Al2S3 (R-3c) | DD-r2SCANH | calculated bandgap energy: 3.8 eV; vs observed: Al2S3 (P61): band gap = 4.1 eV
Ba₄O₁₀Ti₃ (Fmm2) | HSE | calculated bandgap energy: 3.9 eV
Cu₂O₂Sr (I4₁/amd) | PBE0 | calculated bandgap energy: 3.9 eV; vs observed: band gap = 3.3 eV
ScTe₄ (P4/mcc) | r2SCAN+rVV10 | calculated bandgap energy: 0.0 eV
orthorhombic InLaO₃ | DD-r2SCANH with spin-orbit coupling | calculated bandgap energy: 5.2 eV
O₈SnSr₆ (Fm3̄m) | HSE | calculated bandgap energy: 4.0 eV
CdMg₂S₄Zn (I4̄2m) | DD-r2SCANH with spin-orbit coupling | calculated bandgap energy: 4.2 eV
Ba₄BiInO₈ (Cmmm) | HSE | calculated bandgap energy: 2.8 eV
NdPrSb₄ (C2/m) | rev-vdW-DF2 (remark: 4f levels left out) | calculated bandgap energy: 0.0 eV
double perovskite Ba₂MgO₆W (Fm3̄m) | HSE | calculated bandgap energy: 4.3 eV
La4PdCu3 (Pmm2) | GGA-PBEsol | calculated bandgap energy: 0.0 eV
O₃SrZr (Cmcm) | HSE | calculated bandgap energy: 5.1 eV
CuTe₂Y (P3m1) | HSE | calculated bandgap energy: 1.1 eV; vs observed: CuTe2Y (low-temperature trigonal, P-3m1): band gap = 0.6 eV (ceramic)
K₂Se₅ (P2₁2₁2₁) | r2SCAN+rVV10 | calculated bandgap energy: 1.0 eV
AlNOZn (Pmc2₁) | r2SCANh | calculated bandgap energy: 3.3 eV
GeIn₂Na₂Se₆ (Cc) | HSE | calculated bandgap energy: 2.4 eV; vs observed: band gap = 2.47 eV (powder, UV-vis-NIR diffuse reflectance)